Computed values

LDA run on hexagonal CdTe, (10-10) slab, slab thickness = 4.0 Å finished: calculated band gap Eg = 1.65 eV; vs lab value: CdTe (P63mc): band gap = 1.47 eV (film, UV-Vis absorption)
PBEsol run on trigonal Ge3Si2C [P3m1], germanium-site aluminum (Al_{Ge}) (next to 3 Ge and 1 Si), on 1 of 12 sublattice sites finished: electronic density of states near the Fermi level (within about 0.4 eV) = 0.131 states/eV per atom
PBEsol run on KCo2SbAs [I4mm], (100) surface, 7.6 Å film finished: average distance from each atom to its closest neighbor = 2.509 Å, separation of the film's two opposite outermost atomic planes = 6.212 Å, minimum atomic pair distance r_min = 2.169 Å
MACE-MPA-0+D3(BJ) (machine-learned potential) run on monoclinic ordered K1.5Na1.5SbO4 [P2] finished: formation energy = -1.81 eV per atom
LDA run on NiAs-type NiTe, (10-10) slab, slab thickness = 3.4 Å finished: vacuum work function = 4.49 eV
PBE+D3(BJ) run on NbW2MoS8 [P-6m2], neutral W vacancy, 36-atom cell finished: average outward breathing displacement of the defect's nearest neighbours = 0.001 Å, displacement d_max of the most displaced host atom = 0.304 Å
PBE run on monoclinic ordered ZnGa0.5AlIn0.5O4 [C2/m] finished: formation energy = -2.09 eV per atom
PBE+D3(BJ) run on tetragonal Ba4BiAsSb2O12 [I4/mmm] finished: electronic density of states near the Fermi level (within about 0.4 eV) = 0.075 states/eV per atom
PBE run on CoAl, thin film exposing the (110) face, ~8 Å thick finished: electronic density of states near the Fermi level (within about 0.2 eV) = 0.707 states/eV per atom
PBE+D3(BJ) run on monoclinic ordered Hf0.75Ti0.25S2 [P2/m], two-dimensional structure, layer number N = 1 finished: energy of cleavage = 0.42 J m-2
RPBE run on K2GeF6 [P-3m1], (10-10) surface, 4.9 Å film finished: ionization energy = 6.67 eV
PBEsol run on trigonal ordered W0.5Mo0.5S1.5Se0.5 [P3m1], molybdenum-site rhenium (Re_{Mo}), on 1 of 4 sublattice sites (remark: doubtful: it includes the strain energy of another functional's geometry) finished: substitution energy = 1.88 eV
PBEsol run on monoclinic ordered Ge2.5Si0.5N4 [Pm], nitrogen-site carbon (C_{N}) (site 2 of 8), on 1 of 16 sublattice sites finished: calculated largest spacing between adjacent energy levels near the Fermi level = 0.981 eV, calculated E_LUMO − E_HOMO = 0.284 eV
PBEsol run on rock-salt PbTe [Fm-3m], (001) surface, 12.9 Å film finished: surface energy per unit area = 0.22 J m-2
PBE+D3 run on monoclinic ordered SnS1.75Se0.25 [Pm], neutral missing sulfur atom (v_{S}) (site 6 of 7), 24-atom supercell finished: calculated largest spacing between adjacent energy levels near the Fermi level = 0.401 eV, calculated E_LUMO − E_HOMO = 0.401 eV
PBE+D3(BJ) run on orthorhombic ordered Ga0.25Al0.75 [Cmmm] finished: electronic density of states near the Fermi level (within about 0.4 eV) = 0.390 states/eV per atom
PBE run on CoNiAl2 [P4/mmm], (110) surface, 8.2 Å film finished: magnetization M = 0.05 μB per atom
LDA run on rhombohedral ordered Cd0.5Hg0.5S0.5Se0.5 [R3m], (11-20) slab, slab thickness = 6.3 Å finished: E_vac − E_CBM = 4.62 eV
r2SCAN run on orthorhombic PtPdGe2 [Pmn21], (100) slab, slab thickness = 7.3 Å finished: vacuum work function = 4.68 eV
revTPSS run on B20 CoGe [P213], (001) surface, 13.9 Å film finished: vacuum work function = 4.53 eV
WC run on β-AgMgSb [P4/nmm], neutral Mg-on-Ag antisite, 24-atom cell, from the pure elements (remark: doubtful: it includes the strain energy of another functional's geometry) finished: defect formation energy = -0.61 eV
HSE06 run on monoclinic ordered Ge0.4Si0.6 [C2/m], (100) slab, 9.8 Å layer with hydrogen surface passivation finished: calculated minimum direct band gap = 1.650 eV
AM05 run on wurtzite ZnTe [P63mc], (11-20) slab, slab thickness = 8.6 Å finished: ionization energy = 5.27 eV; vs lab value: ZnTe (cubic): ionisation energy = 5.76 eV (298 K, photoelectric threshold)
r2SCAN run on cubic NaH [Fm-3m] finished: cell volume per atom = 13.8 Å^3/atom; vs lab value: volume = 14.53 Å³/atom (diffraction)